Simulation summary

## rock salt silver monobromide, initial structure: rock salt
r2SCAN meta-GGA results
computed bandgap: 1.29 eV
lab value: band gap 2.71 eV (indirect)

## Mg2Zn3CdO6 (Cm), +3% uniaxial strain along [010]
HSE06@PBE results
computed bandgap: 2.90 eV

## ScInO3 (R32)
mBJ results
computed bandgap: 4.88 eV

## Mo$_2$W$_2$Ta (I4/mmm, #139)
PBE+SOC results
computed bandgap: 0.00 eV

## Al$_4$GaAs$_5$ (Imm2, #44), uniaxial ε_[001] = +1%, ε$_⊥$ = 0
DFT-LDA results
computed bandgap: 1.29 eV

## zinc-blende GaAs (F-43m)
HSE06@PBE results
computed bandgap: 1.26 eV
lab value: band gap 1.43 eV (bulk)

## alpha-Al2O3 (R-3c), at 7.5 GPa
DFT (PBEsol) results
computed bandgap: 6.39 eV
lab value: Al2O3 (R-3c) at ambient pressure: band gap 8.8 eV

## C$_2$Si (P3m1, #156), (0001) biaxial strain, ε = -3.6%
HSE06@PBE results
computed bandgap: 1.72 eV

## AlGa$_2$ScO$_6$ (R3, #146)
WC results
computed bandgap: 4.09 eV

## zinc blende gallium monophosphide (F$\bar{4}$3m, #216)
GW (G0W0@PBE) results
computed bandgap: 2.20 eV
lab value: band gap 2.26 eV (approximate)

## BeCl2 (P-3m1)
GW (G0W0@PBE) results
computed bandgap: 8.20 eV

## LuLa$_3$O$_6$ (Cm, #8)
BLYP+D3(BJ)-ATM results
computed bandgap: 4.02 eV